First-principles data

Sn3ZrSe8 [P-3m1] by vdW-DF-C09 -> calculated direct band gap 0.797 eV
LiH2OI [Cmcm] by HSE06@PBE -> calculated direct band gap 4.796 eV
ZnS2O5 [#60] by RPBE -> calculated direct band gap 3.464 eV
SrZn2Sb2 [#164] by LAK (remark: doubtful: the gap is so narrow that the bands may be crossed or inverted) -> calculated direct band gap 0.040 eV [experiment: band gap = 0.27 eV (polycrystal, thermal gap from the Seebeck maximum)]
ScInN2 [#123] by WC -> calculated direct band gap 0.600 eV
Hf3ZrO8 [#12], (001) plane strained biaxially by -3%, remaining dimensions unchanged by r2SCANh -> calculated direct band gap 5.645 eV
GeSi7 [Amm2], +1% biaxial strain in the (100) plane, other dimensions held by DFT-LDA -> calculated direct band gap 0.546 eV
GeSnSi2O8 [P3] by RPBE -> calculated direct band gap 2.897 eV
Sb4S3Se3 [P21/m], +1% biaxial strain in the (001) plane, other dimensions held by DFT-LDA -> calculated direct band gap 0.805 eV [experiment: Sb4S3Se3 (alloy, Pnma): band gap = 1.33 eV (nanostructure, optical absorption)]
Ga2Al2AsP3 [#42] by GW (G0W0@PBE) -> calculated direct band gap 2.241 eV
InGaP2 [#156] by PW91 -> calculated direct band gap 0.720 eV [experiment: Ga0.5In0.5P (alloy, F-43m): band gap = 1.9 eV (298 K, direct, random alloy (disordered Ga/In))]
HfSn3O8 [#111] by PW91 -> calculated direct band gap 1.922 eV
Ga4TeSe2S [#8], (001) plane strained biaxially by +2.4%, remaining dimensions unchanged by HSE06@PBE -> calculated direct band gap 1.345 eV
Pb2O3 [#14], uniaxial strain ε = +1.2% along [100] by HSEsol -> calculated direct band gap 2.101 eV
Pb5SeTe4 [#139] by HSEsol -> calculated direct band gap 0.886 eV
In3GaP4 [#215] by PBE0@PBE -> calculated direct band gap 1.922 eV [experiment: In0.75Ga0.25P (P63mc): band gap = 1.6 eV (nanostructure, 10 K, photoluminescence assigned to band-to-band emission)]
rocksalt PbTe by GGA-PBEsol -> calculated direct band gap 0.754 eV [experiment: smallest direct gap = 0.32 eV (rocksalt, 300 K)]
Pb5STe4 [#139] by HSE -> calculated direct band gap 0.886 eV
cubic GaAs by GW (G0W0@LDA) -> calculated direct band gap 0.992 eV [experiment: band gap = 1.42 eV (cubic, direct)]
Na2Sb2TeSe3 [#6], -2% (001) biaxial strain by HSE06@PBE -> calculated direct band gap 1.589 eV
RbLaSn2O6 [#123], cell parameters taken from RbLaTi2O6 by GGA-PBE -> calculated direct band gap 3.026 eV
Cd2SSe [P3m1], +1% uniaxial strain along [0001] by HSE -> calculated direct band gap 1.307 eV
GeSi3O8 [C2], -0.8% uniaxial strain along [010] by r²SCAN -> calculated direct band gap 5.561 eV
CsLiO [#194] by GGA-PBEsol -> calculated direct band gap 1.907 eV
ScGaN2 [P3m1] by DFT-LDA -> calculated direct band gap 2.166 eV
monoclinic HfMo2O8 [#15] by HSE06@PBE -> calculated direct band gap 4.723 eV
BaPbSn2O6 [#38], (001) plane strained biaxially by +1%, remaining dimensions unchanged by HSE -> calculated direct band gap 3.112 eV
Sb2Te2Se, nanosheet by HSE06@PBE -> calculated direct band gap 1.374 eV
4H-ZnS, +1.5% (0001) biaxial strain by GGA-PBE -> calculated direct band gap 2.268 eV [experiment: unstrained ZnS (4H, P63mc): band gap = 3.85 eV]
Pb3Ti2SnO9 [Cm], +1.5% shear strain between [001] and [010] by GGA-PBE -> calculated direct band gap 2.516 eV
PbSi2C3 [#156] by HSE06@PBE -> calculated direct band gap 2.139 eV
CaSr3O8 [#148] by HSE06@PBE -> calculated direct band gap 5.309 eV